{"formula": "ScGa2BN4", "sg": "P3m1", "xc": "DFT-r2SCAN", "formation energy from the elements [eV atom⁻¹]": -0.74}
{"formula": "rhombohedral Ni3S2", "case": "ε_biax = +1.5% in the (0001) plane", "xc": "DFT-PBE", "remark": "without LO-TO splitting", "maximum zone-center phonon frequency (no LO-TO splitting) [1/cm]": 324, "measured": "unstrained Ni3S2 (R32): highest zone-centre phonon 351 cm⁻¹ (Raman)"}
{"formula": "TiTa4NbC6", "sg": "P3m1", "case": "+1.6% uniaxial strain along [0001]", "xc": "PET-OMat-S (machine-learned potential)", "ΔE vs. the undeformed cell [meV per atom]": 3.298, "axial stress under uniaxial loading (tensile positive) [GPa]": 5.957}
{"formula": "InAl7N8", "sg": "Cm", "xc": "DFT-PBEsol", "average In-site bond length (4 nearest neighbors) [Å]": 2.102}
{"formula": "CuAlBr4", "sg": "Cmmm", "xc": "PBE+D4+U", "remark": "doubtful", "hole effective mass (harmonic mean over directions) [m₀]": 1.048}
{"formula": "HgZnSSe", "sg": "P3m1", "xc": "vdW-DF-C09", "volume per atom [Å^3/atom]": 24.2}
{"formula": "bcc Nb", "case": "at a pressure of 15 GPa", "xc": "DFT-r2SCAN", "volume per atom [Å^3/atom]": 16.7, "measured": "Nb (Im-3m) at ambient pressure: volume 18.56 Å³/atom (diffraction)"}
{"formula": "hcp Pd", "xc": "GFN1-xTB (tight binding)", "volume per atom [Å^3/atom]": 15.9, "measured": "Pd (Fm-3m): volume 14.71 Å³/atom (diffraction)"}
{"formula": "TaNb2N3", "sg": "Amm2", "xc": "MACE-MPA-0 (machine-learned potential)", "formation energy from the elements [eV atom⁻¹]": -1.10}
{"formula": "CoAuSn8", "sg": "C222", "xc": "DFT-PBE", "volume per atom [Å^3/atom]": 25.0}
{"formula": "SnSSe", "case": "two-dimensional crystal", "xc": "HSE06@PBE", "remark": "doubtful", "electron affinity [eV]": 5.01}
{"formula": "Ba3Mg2Bi3", "sg": "P-4m2", "xc": "DFT-PBE", "volume per atom [Å^3/atom]": 40.1}
{"formula": "ZrSi2GeO8", "sg": "P-1", "xc": "MACE-MPA-0 (machine-learned potential)", "bulk modulus [GPa]": 226}
{"formula": "Mo2Se3Te", "sg": "P3m1", "case": "ε_biax = -1.2% in the (0001) plane", "xc": "PBE+D3(BJ)", "remark": "doubtful", "total (electronic + ionic) dielectric constant": 16.5}
{"formula": "LiTiTe2", "sg": "P-3m1", "xc": "DFT-PBEsol", "density of states N(E) averaged over approximately E_F ± 0.2 eV [states/eV per atom]": 0.602, "mean carrier speed at the Fermi energy [10⁵ m/s]": 3.186, "spin polarisation near the Fermi level [%]": 12.68, "maximum atom-resolved spin moment [μ_B]": 0.284, "in-plane Drude plasma frequency [eV]": 3.404, "product of resistivity and electron mean free path, averaged over directions [10⁻¹⁶ Ω m²]": 19.86}
{"formula": "WSiC2", "sg": "P3m1", "case": "(0001) plane strained biaxially by -3.6%, remaining dimensions unchanged", "xc": "DFT-PBEsol", "mean nearest-neighbour distance [Å]": 1.884, "smallest first-neighbour distance of silicon [Å]": 1.820, "longest Si–neighbour distance in the first coordination sphere [Å]": 1.891}
{"formula": "CuSbTe2O8", "sg": "Pm", "case": "in the CuSbSe2O8 lattice", "xc": "DFT-PBEsol", "mean nearest-neighbour distance [Å]": 1.870}
{"formula": "Sr4AgCuO8", "sg": "C2/m", "case": "-1.5% biaxial strain in the (001) plane", "xc": "DFT-PBE", "volume per atom [Å^3/atom]": 14.0}
{"formula": "YSn3", "sg": "Fm-3m", "case": "at a pressure of 3 GPa", "xc": "r2SCAN+D3(BJ)+SOC", "remark": "doubtful", "mean carrier speed at the Fermi energy [10⁵ m/s]": 6.217}
{"formula": "Pd5B", "sg": "I4/mmm", "case": "uniaxial strain ε = -2.4% along [110]", "xc": "WC", "density of states N(E) averaged over approximately E_F ± 0.2 eV [states/eV per atom]": 0.748}
{"formula": "GdFe4B4", "sg": "P4_2/n", "xc": "PBE+U", "maximum atom-resolved spin moment [μ_B]": 6.900}
{"formula": "In4PAs3", "sg": "Amm2", "xc": "GFN1-xTB (tight binding)", "volume per atom [Å^3/atom]": 27.7}
{"formula": "rhombohedral BiFeO3", "sg": "R3c", "case": "+2% biaxial strain in the (0001) plane", "xc": "DFT-PBE", "maximum atom-resolved spin moment [μ_B]": 3.718, "ΔE vs. the undeformed cell [meV per atom]": 8.280, "mean in-plane stress σ_∥ (positive = tensile) [GPa]": 5.236, "measured": "unstrained BiFeO3 (R3c): ordered moment 3.8 μB (for Fe, approximate)"}
{"formula": "TiF2Cl2", "sg": "Cmmm", "case": "ε_biax = -1% in the (010) plane", "xc": "PBE0", "theoretical band-gap energy [eV]": 3.25}